Calculated properties

NaCaScCl<sub>6</sub> (P-31c) | r2SCAN+rVV10 | atomic volume: 25.6 Å³ per atom
CaPd<sub>3</sub>Al<sub>2</sub> (P6/mmm) | r2SCAN meta-GGA | atomic volume: 17.7 Å³ per atom
Sc<sub>4</sub>PtCu<sub>2</sub>Ga (R-3m) | r2SCAN meta-GGA | atomic volume: 17.6 Å³ per atom
Rb<sub>6</sub>AuCl<sub>4</sub> (Cmcm) | r2SCAN+rVV10 | atomic volume: 38.6 Å³ per atom
La<sub>6</sub>PdZn<sub>2</sub> (P-62m) | r2SCAN meta-GGA | atomic volume: 29.3 Å³ per atom
Cs<sub>2</sub>K<sub>2</sub>HgBi<sub>2</sub> (R-3m) | r2SCAN+rVV10 | atomic volume: 51.0 Å³ per atom
Rb<sub>2</sub>MnI<sub>5</sub> (I4mm) | r2SCAN+U+rVV10 | atomic volume: 43.6 Å³ per atom
Mg2Au (P-62m) | r2SCAN meta-GGA | atomic volume: 19.6 Å³ per atom; vs experimental value: Mg2Au (Pnma): volume 18.99 Å³/atom (diffraction)
CaLaPd<sub>8</sub>B<sub>2</sub> (P6/mmm) | r2SCAN meta-GGA | atomic volume: 16.2 Å³ per atom
Nb<sub>2</sub>WRh<sub>9</sub> (P4/mmm) | r2SCAN meta-GGA | atomic volume: 14.3 Å³ per atom
RbCdSbS<sub>3</sub> (P2<sub>1</sub>/m) | r2SCAN+rVV10 | atomic volume: 29.7 Å³ per atom
La<sub>3</sub>ScMg<sub>2</sub> (Cmmm) | r2SCAN meta-GGA | atomic volume: 31.6 Å³ per atom